Computed values

BaMg2N2 (P-3m1), (10-11) surface
functional: r2SCAN
ionization energy: 2.5 eV

strontium dinitrate (Pa-3)
functional: r2SCAN
shear modulus: 14 GPa
Young's modulus: 37 GPa
expt.: shear modulus 13.8 GPa (298 K, Hill average of single-crystal elastic constants), Young's modulus 36 GPa (298 K, Hill average of single-crystal elastic constants)

K2Cu2SnTe4 (Ibam), (1 1 0) surface plane
functional: r2SCAN+rVV10
ionization energy: 4.1 eV

Ba6Pd2Ag (P-31m)
functional: r2SCAN
density: 4.48 g/cm³
energy above competing phases: 18 meV/atom
cohesive energy: 2.93 eV/atom
states at Fermi level: 0.57 per eV per atom

Zr3Al3C5 (P63/mmc), (0001) surface plane
functional: the study of adsorption in HSE06 (starting from r2SCAN's structures)
remark: on one of two sides that nearly tie
adsorption energy of H by HSE06: -1.05 eV

bismuth oxyselenide (I4/mmm)
functional: HSEsol
energy of formation: -1.0 eV/atom
expt.: formation enthalpy -437.7 kJ/mol (298 K, temperature dependence of measured decomposition pressure)

La2Pt3Si (Pmm2)
functional: revTPSS
net moment: 0.0 μB/atom

Rh2In3 (P-3m1)
functional: r2SCAN
energy of formation: -0.5 eV/atom

MgHgZn2Se4 (I-42m), interstitial Na
functional: r2SCAN+rVV10
remark: may include the filling of a band
binding energy of one added Na atom: -0.40 eV
voltage for one added Na atom: -0.40 V

CdTi3N2 (P63/mmc)
functional: LDA
bulk modulus: 183 GPa

Ti8NiZn3 (P4/mmm)
functional: r2SCAN
shear modulus: 58 GPa
Young's modulus: 152 GPa

mayenite electride (C12A7:e-), (1 0 0) surface plane
functional: r2SCAN
adsorption energy of whole CH4 in r2SCAN: -0.23 eV

DyCr6Ge6 (Amm2)
functional: a learned potential, on slabs that it relaxed and DFT didn't
mean surface energy of the equilibrium shape, from slabs that a learned potential relaxed and DFT didn't: 1.87 J/m²
share of the equilibrium shape on its main form of face, from slabs that a learned potential relaxed and DFT didn't: 28 %
flatness of the equilibrium shape, from slabs that a learned potential relaxed and DFT didn't: 1.026
elongation of the equilibrium shape, from slabs that a learned potential relaxed and DFT didn't: 1.03
sphericity of the equilibrium shape, from slabs that a learned potential relaxed and DFT didn't: 0.96

Ca2BiCrO6 (Cmc21), (0 1 0) surface plane
functional: HSE06, as a correction to r2SCAN+rVV10
remark: about 0.9 eV less on a face of like energy
ionisation energy by HSE06: 5.28 eV
electron affinity by HSE06 at the most stable face: 2.83 eV

TbRhSb (Pnma)
functional: r2SCAN+rVV10
shear modulus: 47 GPa
Young's modulus: 126 GPa

RbAu(SeO4)2 (C2/m), (0 0 1) surface plane, against: CdTe
functional: band alignment (HSE06, as a correction to r2SCAN+rVV10)
barrier for electrons from CdTe by HSE06: 0.08 eV
barrier for holes from CdTe by HSE06: 1.47 eV
limiting barrier from CdTe by HSE06: 0.08 eV